3R-copper(I) ferrite by mBEEF -> N(E) within ~0.4 eV of EF 0.227 states/eV per atom, spin polarization near the Fermi level -18.19 %, maximum site-projected spin moment 4.116 μ_B [experiment: ordered moment = 4.4 μB (for Fe, by neutron diffraction)]
trigonal Li₁₄P₂N₆O₃ (space group P-3), neutral O interstitial, 25-atom cell, chemical potentials of the pure elements by r2SCAN -> formation energy E_f -0.88 eV
hexagonal PtAu₃ (space group P-6m2), Co replacing Pt, 1/9 substitution by HSE06 (remark: doubtful: the run may have ended in a false, metastable or unconverged electronic or spin state) -> spin polarization near the Fermi level -4.66 %, total spin moment per cell 3.626 μ_B, maximum site-projected spin moment 2.452 μ_B
monoclinic LiPbBr₃ (space group P2₁/m) by DD-r2SCANH -> computed largest energy gap near the Fermi level 5.114 eV, computed E_LUMO − E_HOMO 5.114 eV
monoclinic Ba₅LaO₆ (space group C2/m), neutral He in an interstitial position, 36-atom cell, chemical potentials of the pure elements by r2SCAN+D3(BJ) (remark: doubtful: it includes the strain energy of another functional's geometry) -> formation energy E_f 0.94 eV
triclinic SiSTe (space group P-1), Al replacing Si, 1/12 substitution by r2SCAN+D3(BJ) (remark: doubtful: it includes the strain energy of another functional's geometry) -> energy of substitution -0.34 eV
Y3NiSn5 (space group P31m), Al substituting for Sn (9-fold site), 1 in 15 by rev-vdW-DF2 -> N(E) within ~0.4 eV of EF 0.593 states/eV per atom
monoclinic PbCdI₄ (space group C2/m) by rVV10 -> lowest Γ-point phonon frequency excluding acoustic modes (imaginary reported as negative) 29.06 1/cm
Hf4MoPd (space group P4/mmm), (110) surface, 7.0 Å film by r2SCAN+D3(BJ) -> N(E) within ~0.2 eV of EF 0.964 states/eV per atom
hexagonal ZrAuCu (space group P-6m2), Li replacing Cu, 1/12 substitution by r2SCAN -> energy of substitution 0.09 eV
Sc2Ti2Sn2N (space group I4/mmm) by TASK -> N(E) within ~0.2 eV of EF 0.701 states/eV per atom
monoclinic Pb₆S₂Se₃Te (space group Pm) by BLYP -> computed largest energy gap near the Fermi level 0.403 eV, computed E_LUMO − E_HOMO 0.403 eV
tetragonal La₅AgIn₄ (110) surface (space group P4/mmm), 10.4 Å thick film by PBEsol -> surface energy γ 0.80 J/m^2
cubic Rb₂MgCdF₆ (110) surface (space group Fm-3m), 6.0 Å thick film by HSE12s -> ionisation energy 8.75 eV
tetragonal TiHg (101) surface (space group P4/mmm), 14.4 Å thick film by vdW-DF-cx -> N(E) within ~0.2 eV of EF 1.225 states/eV per atom, spin polarization near the Fermi level -0.33 %, maximum site-projected spin moment 1.302 μ_B
rhombohedral V₃AgS₆ (11-20) surface (space group R-3), 10.9 Å thick film by r2SCAN (remark: doubtful: the reference from which the result counts may be unsound) -> surface energy γ 0.20 J/m^2